Calculated properties

DFT (r2SCAN) run on TlNdMo2O8 (P4/nnc) finished: volume = 15.8 Å³/atom
r2SCAN+rVV10 run on CdZn4Te5 (P3m1) finished: volume = 29.4 Å³/atom
DFT (r2SCAN) run on B9 Ba3 In1 O18 (P6₃/m) finished: volume = 11.9 Å³/atom
DFT (r2SCAN) run on Cs1 Mo2 O8 Y1 (P2/c) finished: volume = 16.2 Å³/atom
r2SCAN+U run on CaCo3V4O12 (P1) finished: volume = 9.9 Å³/atom
r2SCAN+rVV10 run on O3 Te1 (C2/m) finished: volume = 13.5 Å³/atom; vs expt.: O3 Te1 (R-3c): volume 11.27 Å³/atom (diffraction)
DFT (r2SCAN) run on Nb1 O2 (P2₁/c) finished: volume = 10.8 Å³/atom; vs expt.: Nb1 O2 (I41/a): volume 11.68 Å³/atom (diffraction)
r2SCAN+rVV10 run on Sb1 Se3 Si1 (R3̄) finished: volume = 26.4 Å³/atom
DFT (r2SCAN) run on EuMnSbF (P4/nmm) finished: volume = 21.4 Å³/atom; vs expt.: volume 21.93 Å³/atom (293 K, diffraction)
DFT (r2SCAN) run on Al1 Ge1 P1 (P3m1) finished: volume = 21.4 Å³/atom
DFT (r2SCAN) run on Cu3 S3 Te1 V1 (R3m) finished: volume = 20.8 Å³/atom
DFT (r2SCAN) run on Cl1 H2 O2 Sm1 (Pnma) finished: volume = 12.4 Å³/atom; vs expt.: volume 12.42 Å³/atom (296 K, diffraction)